Simulation summary

crystal, symmetry, case, theory, remark, result, experiment
MnFeNi, Cm, -0.75% uniaxial strain along [010], PBE, -, DOS within ~0.4 eV of EF 1.349 states/eV per atom; maximum local spin moment 1.889 μ_B; energy difference ΔE with respect to the unstrained lattice 0.681 meV per atom; applied uniaxial stress (σ > 0 for tension) -2.593 GPa, -
HfSiCSn, P3m1, -, vdW-DF-C09, -, DOS within ~0.4 eV of EF 0.518 states/eV per atom, -
ScFeGe, P-62m, spins alternating (0001) planes, LDA, -, DOS within ~0.4 eV of EF 0.922 states/eV per atom; maximum local spin moment 1.791 μ_B, "ScFeGe (hexagonal Fe2P-type, P-62m): ordered moment 0.53 μB (single crystal, for Fe, 4 K, single-crystal neutron diffraction)"
Zr2TaCo2Si3, Cmc2_1, -, r2SCAN, -, DOS within ~0.4 eV of EF 0.597 states/eV per atom, -
LaIr3, R-3m, +1% uniaxial strain along [1-100], PBEsol, "doubtful: the cells may differ in a second way, such as a distortion that only some of them made, so their differences needn't come from the stated change", DOS within ~0.4 eV of EF 0.888 states/eV per atom; energy difference ΔE with respect to the unstrained lattice -0.608 meV per atom; applied uniaxial stress (σ > 0 for tension) 1.087 GPa, -
TaNb2Ru9, P4/mmm, -2.4% uniaxial strain along [110], LDA, -, DOS within ~0.4 eV of EF 1.108 states/eV per atom, -
HfMo5N6, P-6m2, -, optB88-vdW, -, DOS within ~0.4 eV of EF 0.632 states/eV per atom, -
stage-2 LiC12, -, +2.4% uniaxial strain along [1-100], r2SCAN, -, DOS within ~0.4 eV of EF 0.124 states/eV per atom, -